First-principles data

monoclinic WTiZnO₆ [Cm], +2% uniaxial strain along [100] / LDA (remark: doubtful) / hole eff. mass (directional harmonic avg.): 1.750 m_0
half-Heusler titanium cobalt antimonide [F4̄3m], at 6 GPa / PBEsol (remark: doubtful) / hole eff. mass (directional harmonic avg.): 0.760 m_0 [expt.: TiCoSb (half-Heusler C1b, F-43m) at ambient pressure: hole mass 0.59 m_e (single crystal, light holes, ARPES)]
rhombohedral LiAsF₆ (lithium hexafluoroarsenate(V)) [R3̄], +3% biaxial strain in the (10-10) plane / PBE (remark: doubtful) / hole eff. mass (directional harmonic avg.): 8.617 m_0
monoclinic ordered Y₃Sc₀.₅In₀.₅N₄ [C2/m] / LDA / hole eff. mass (directional harmonic avg.): 0.541 m_0
rock-salt SrTe [Fm-3m] / SCAN / hole eff. mass (directional harmonic avg.): 0.380 m_0
cubic ordered PbZr₀.₅Ti₀.₅O₃ [Fm3̄m] / PBEsol / hole eff. mass (directional harmonic avg.): 0.440 m_0
trigonal ZnSiCS [P3m1] / PBEsol / hole eff. mass (directional harmonic avg.): 0.553 m_0 / isotropic shear modulus μ (Hill approximation): 85.33 GPa / aggregate Young's modulus Y (VRH): 211.9 GPa / elastic tensor component C11: 259.2 GPa / elastic tensor component C12: 74.14 GPa
monoclinic ordered Ge₁.₅Sn₁.₅N₄ [Pm] / PBEsol (remark: doubtful) / hole eff. mass (directional harmonic avg.): 1.601 m_0
CdSnO3 [C2/m] / PBEsol (remark: doubtful) / hole eff. mass (directional harmonic avg.): 2.628 m_0
cubic AuYNa₂Cl₆ [Fm3̄m], at 2 GPa / optB88-vdW / hole eff. mass (directional harmonic avg.): 0.721 m_0
tetragonal GeSi₁₁ [P4̄m2] / revPBE / hole eff. mass (directional harmonic avg.): 0.207 m_0
rhombohedral BiNbK₂O₆ [R3] / PBEsol (remark: doubtful) / hole eff. mass (directional harmonic avg.): 5.715 m_0